DFT-HSE06 gives MoSe₃ (P2₁/c) a calculated bandgap energy of 0.0 eV.

PET-OMat-S (machine-learned potential) gives ordered Ta₁.₅Nb₀.₅W (P4/mmm) a frequency of the lowest Γ-point optical mode (negative values denote imaginary frequencies) of 63.59 1/cm.

HISS predicts that RbCu₂VS₄ (Ama2) has a volume per atom of 24 Å³ per atom. Measurements on it find a volume of 22.71 Å³/atom (293 K, diffraction).

DFT-PBEsol predicts that Cu₂GaBTe₄ (I-4) has a harmonic mean of the directional hole effective masses of 0.293 m_0, a Voigt–Reuss–Hill shear modulus of 33.25 GPa, an E_Hill of 85.43 GPa, an elastic stiffness c11 of 96.32 GPa, an elastic stiffness c12 of 50.17 GPa and an elastic stiffness c13 of 51.83 GPa.